First-principles data

trigonal Ti6In2N (titanium indium nitride) (space group P-3m1) / hybrid DFT (HSE06) / calculated VBM–CBM gap 0.0 eV
monoclinic Pb2HgSn3S6 (lead mercury tin sulfide) (space group C2/m) / r2SCAN-L / calculated VBM–CBM gap 0.3 eV
cubic Mg2CdH6 (magnesium cadmium hydride) (space group Fm-3m), in the Mg2FeH6 lattice / hybrid DFT (HSE06) / calculated VBM–CBM gap 0.0 eV
orthorhombic Cd3CaO4 (cadmium calcium oxide) (space group Cmmm), in the Sr3CaO4 lattice / DFT (r2SCAN) / calculated VBM–CBM gap 0.2 eV
orthorhombic Sr2CdAsSb (space group Cmc2_1) / MS-PBEl / calculated VBM–CBM gap 0.6 eV
tetragonal CaC4O4 (space group I4_1/amd) / DFT-PBEsol / calculated VBM–CBM gap 3.7 eV
1T-TaS2, -2.25% strain along the [11-20] axis, no transverse cell relaxation / HSE06+D3(BJ) / calculated VBM–CBM gap 0.0 eV
orthorhombic BiN2F5 (space group Immm), in the SbN2F5 lattice / evGW@r2SCAN / calculated VBM–CBM gap 8.0 eV
CS14 (space group R-3m), at 8 GPa / rVV10 / calculated VBM–CBM gap 1.9 eV
orthorhombic Si5Sn (space group Cmmm) / DFT (r2SCAN) / calculated VBM–CBM gap 0.0 eV
Bi4Se7S (space group Cm), -2.4% uniaxial strain along [010], other dimensions held / HSE06+D3(BJ) / calculated VBM–CBM gap 1.2 eV
tetragonal Hf4CrC2N3 (space group I4mm) / hybrid DFT (HSE06) (remark: not the ground state) / calculated VBM–CBM gap 0.0 eV
monoclinic Pb2HgSTeSe (space group Cm) / optPBE-vdW / calculated VBM–CBM gap 0.4 eV
tetragonal Cs2TaOBr5 (space group I4mm), at 4.5 GPa / hybrid DFT (HSE06) / calculated VBM–CBM gap 2.7 eV
As4Te5 (space group P21/m), at 2 GPa / HSE06+D3 / calculated VBM–CBM gap 0.9 eV
orthorhombic Ge4SPoTe2 (space group Fmm2) / MN15 (remark: doubtful) / calculated VBM–CBM gap 1.8 eV
MgZrO3 (space group R-3) / hybrid DFT (HSE06) / calculated VBM–CBM gap 6.3 eV
cubic ZrNi4In intermetallic (space group F-43m) / PBEsol+DMFT / calculated VBM–CBM gap 0.0 eV
orthorhombic WP2 (tungsten phosphide) (space group Cmc2_1), applied [100]–[001] shear of +3.6% / hybrid DFT (HSE06) / calculated VBM–CBM gap 0.0 eV [observed: unstrained WP2 (Cmc21): band gap = 0 eV (a metal, no gap)]
cubic TaSTe (space group F-43m), in the HfSTe lattice / mTASK / calculated VBM–CBM gap 0.0 eV
monoclinic LiCuIn2Se2S2 (space group C2) / hybrid DFT (HSE06) / calculated VBM–CBM gap 1.8 eV
tetragonal Ti4Mo intermetallic (space group I4/m), +1% [100] uniaxial strain / DFT-PBEsol / calculated VBM–CBM gap 0.0 eV
K5PtCuO2 (space group P4/mmm) / sX-LDA / calculated VBM–CBM gap 0.8 eV
B-Nb2O5 (space group C2/c) / sX-LDA / calculated VBM–CBM gap 3.9 eV [observed: Nb2O5 (phase not stated): band gap = 3.4 eV (approximate)]